Simulation summary

compound & space group & case & experiment & method & result \\
\hline
Bi$_4$SnS$_7$ & Cm, #8 & uniaxial ε_[100] = -4.5%, ε$_⊥$ = 0 & - & TASK & calculated band gap E$_g$ 0.97 eV \\
beta-tungsten monoboride & Cmcm, #63 & biaxially strained by +2.4% in the (001) plane & unstrained WB (I41/amd): volume = 10.27 Å³/atom (diffraction) & r²SCAN+SOC & average volume per atom 10.6 A^3/atom \\